First-principles data

## La2Zn2In(100) (#127), 10.8 Å thick
r2SCAN+SOC results
work function Φ: 2.76 eV

## CoPd2Ni5(001) (#71), 7.5 Å thick
PBEsol results
surface energy σ: 2.40 J/m²

## SrMgPtGa2(100) (#44), 8.7 Å thick
PBEsol results
average DOS within approximately ±0.2 eV of the Fermi level: 0.680 states/eV per atom

## LaAu2ZnGa2 (P-3m1), (11-20) surface, 6.6 Å film
HSEsol results
calculated band gap: 0.00 eV

## ZnInNO(010) (#26), 11.6 Å thick
HSE06 results
IP: 6.03 eV

## HfOsP (#157), selenium substituting for phosphorus (next to 6 Hf and 3 Os), 1/9 substitution
HSE06 results
average DOS within approximately ±0.4 eV of the Fermi level: 0.319 states/eV per atom

## Ba2Zn3In2 (C2/m), neutral Zn vacancy (6-fold site), 28-atom cell
r2SCAN results
average DOS within approximately ±0.4 eV of the Fermi level: 0.690 states/eV per atom

## BaPd2GeAs(100) (#139), 8.8 Å thick
r2SCAN results
surface energy σ: 0.96 J/m²

## ScHfTe4 (P2/m), sheet, 2 layers
HSE12 results
average DOS within approximately ±0.2 eV of the Fermi level: 0.323 states/eV per atom

## monoclinic RuP4(010), 4.7 Å thick
EV93 results
calculated band gap: 0.36 eV
experiment: bulk RuP4 (r, CdP4 type, P21/c): band gap = 0.38 eV (powder, 300 to 500 K, thermal gap, twice the resistivity activation energy, resistivity vs temperature)

## Hf2MoO6 (C2/m)
LDA results
calculated band gap: 0.00 eV

## V4MoMn5(101) (#123), 11.2 Å thick
HISS results
remark: doubtful: it includes the strain energy of another functional's geometry
surface energy σ: 4.05 J/m²

## Sc2V3O8 (C2/m), (100) surface, 14.9 Å film
HSE06 results
highest spin moment of any atom: 1.605 μ_B

## Mo2S3Te (#10)
HSE06+D3(BJ) results
calculated largest eigenvalue gap in the neighborhood of the Fermi level: 0.982 eV
calculated ε(lowest unoccupied) − ε(highest occupied): 0.982 eV

## UN2 (Fm-3m)
TM results
mean atomic volume: 12.0 Å3/atom
experiment: volume = 12.40 Å³/atom (diffraction)

## SrRu2O6 (#162)
r2SCAN results
ΔEf: -1.62 eV atom⁻¹

## BaScCuTe3 (Cmcm), Pb substituting for Ba, 1 in 6
WC results
remark: doubtful: it includes the strain energy of another functional's geometry
energy of substitution: 3.37 eV

## CaLaZnIn(110) (#216), 8.0 Å thick
vdW-DF3-opt1 results
remark: doubtful: it includes the strain energy of another functional's geometry
surface energy σ: 0.87 J/m²

## Hf3NbN4(11-20) (#166), 4.7 Å thick
optPBE-vdW results
average DOS within approximately ±0.2 eV of the Fermi level: 0.738 states/eV per atom

## UO2F2, hydrogen substituting for fluorine in a sheet, 1/14 substitution
r2SCAN results
energy of substitution: 4.67 eV

## Ti2TaNi2Al5 (#127)
PBEsol results
average DOS within approximately ±0.4 eV of the Fermi level: 0.636 states/eV per atom

## Ti2Ru(001) (#63), 11.0 Å thick
r2SCAN results
average nearest-neighbor distance ⟨dNN⟩: 2.575 Å
film thickness (nucleus to nucleus): 9.036 Å
separation of the closest pair of atoms: 2.511 Å

## Y3AlO6 (#36), cadmium substituting for aluminum, 1/4 substitution
r2SCAN+rVV10 results
remark: doubtful: it includes the strain energy of another functional's geometry
energy of substitution: 7.48 eV

## Rb7KH2Cl2Br4 (Cm)
r2SCAN results
remark: doubtful
me*: 0.87 m_e